Calculated properties

r2SCAN predicts that KSbSe$_{2}$ in P2/c, #13 has a directionally averaged hole effective mass (harmonic mean) of 1.389 m_0.
PW91 predicts that the (0001) surface of hcp Ge in P63/mmc (10.0 Å film) has an electronic density of states near the Fermi level (within about 0.2 eV) of 0.471 states/eV per atom.
PBEsol predicts that HfZrSi$_{2}$O$_{8}$ in I-4m2, #119 has a lattice parameter along the a axis of 6.599 angstrom and a cell parameter along the c axis of 5.972 angstrom.
r2SCAN predicts that A15 Nb$_{3}$Sn in Pm-3n, #223 has a volume per atom of 18.6 A^3/atom. In the lab, it shows a volume of 18.42 Å³/atom (diffraction).
LDA predicts that the (11-20) surface of ordered Zr$_{0.5}$Ti$_{0.5}$C in R-3m, #166 (9.6 Å thick) has an E$_{vac}$ − E$_{F}$ of 3.39 eV.
r2SCAN predicts that a neutral As-on-C antisite defect ($\mathrm{As_{C}}$) in Nb$_{2}$CAs MAX phase (32-atom host supercell) has an average outward displacement of the defect's nearest neighbors of 0.231 angstrom and a largest host-atom relaxation distance of 0.234 angstrom.
LDA predicts that In2AlGaP3As in Pm (remark: doubtful: it includes the strain energy of another functional's geometry) has a mixing enthalpy with respect to R3m In$_{2}$Ga$_{2}$P$_{3}$As and R3m In$_{2}$Al$_{2}$P$_{3}$As of 1.158 meV per atom.
PET-OMat-S (machine-learned potential) predicts that CuAu-type NaBi has a volume per atom of 29.2 A^3/atom.